C6HfMo2Si3 (P3m1) | PET-OMat-S (machine-learned potential) | bulk modulus B 188 GPa
Ba2Cu3O5 (Immm) | SevenNet-0 (machine-learned potential) | bulk modulus B 102 GPa
palladium monosilicide (PdSi) (Pm-3m) | GGA-PBEsol | bulk modulus B 173 GPa
CaYAg2Sn2 (P-3m1) | PET-MAD-S 1.6 (machine-learned potential) | bulk modulus B 53 GPa
Cu2S2SiTe (Imm2), lattice fixed to that of Cu2GeS2Te | GGA-PBEsol | bulk modulus B 66 GPa
Rn (Fm-3m), R-3m symmetry prior to optimization | DFT-LDA | bulk modulus B 7 GPa
Mo2PtRh (Cmmm) | MACE-MPA-0 (machine-learned potential) | bulk modulus B 286 GPa
H6PdRb2 (Fm-3m) | DFT-LDA | bulk modulus B 19 GPa
CoNi2Sb8 (P-1) | GGA-PBEsol | bulk modulus B 89 GPa
Ga2IrLa (Cmcm) | GGA-PBEsol | bulk modulus B 104 GPa
zinc(II) chloride (ZnCl2) (R-3m) | rev-vdW-DF2 | bulk modulus B 28 GPa; vs expt.: ZnCl2 (distorted CdI2 type): bulk modulus = 45 GPa (high-pressure phase)
MgTiZnGa (Pmmm) | GGA-PBEsol | bulk modulus B 94 GPa
MnP-type palladium monogermanide | GGA-PBEsol | bulk modulus B 145 GPa
manganese hexafluorozirconate (MnZrF6) (R-3) | r²SCAN | bulk modulus B 11 GPa
GePt2SiSr (I4mm) | GGA-PBEsol | bulk modulus B 96 GPa
Ag2Sr (P6/mmm) | r²SCAN | bulk modulus B 42 GPa
CaLa3Pt2Si2 (P-1) | PET-MAD-S 1.6 (machine-learned potential) | bulk modulus B 60 GPa
Hg2Se3Te2Zn3 (Cm) | MACE-MPA-0 (machine-learned potential) | bulk modulus B 44 GPa
Zr6C (P-31m) | r²SCAN | bulk modulus B 104 GPa
1T-titanium(IV) selenide | rev-vdW-DF2 | bulk modulus B 39 GPa
Mg2P2Sr (I4/mmm) | GGA-PBEsol | bulk modulus B 49 GPa
CaPb4Te5 (R-3m) | SevenNet-l3i5 (machine-learned potential) | bulk modulus B 36 GPa
Fe2Ni9Pb (P4/mmm), on the lattice of Fe2Ni9Ge | r²SCAN | bulk modulus B 262 GPa
CrGeO4 (P-421m) | MACE-MPA-0 (machine-learned potential) | bulk modulus B 197 GPa
TiVMo2N4 (P3m1) | PET-MAD-S 1.6 (machine-learned potential) | bulk modulus B 291 GPa
C2LiO6Ru (R-3) | r²SCAN | bulk modulus B 89 GPa
CaGeMg (P-62m) | GGA-PBEsol | bulk modulus B 51 GPa
Hg2S3Zn (Cc) | SevenNet-0 (machine-learned potential) | bulk modulus B 53 GPa
C4NV4W (R-3m) | GGA-PBEsol | bulk modulus B 337 GPa
Co2PbSn3 (Fmm2) | PET-OMat-S (machine-learned potential) | bulk modulus B 85 GPa
orthorhombic calcium titanium trioxide (Pnma) | r²SCAN | bulk modulus B 191 GPa; vs expt.: bulk modulus = 167.1 GPa (polycrystal, pulse-echo ultrasonics)
Y4STe5 (C2/m) | MACE-MPA-0 (machine-learned potential) | bulk modulus B 29 GPa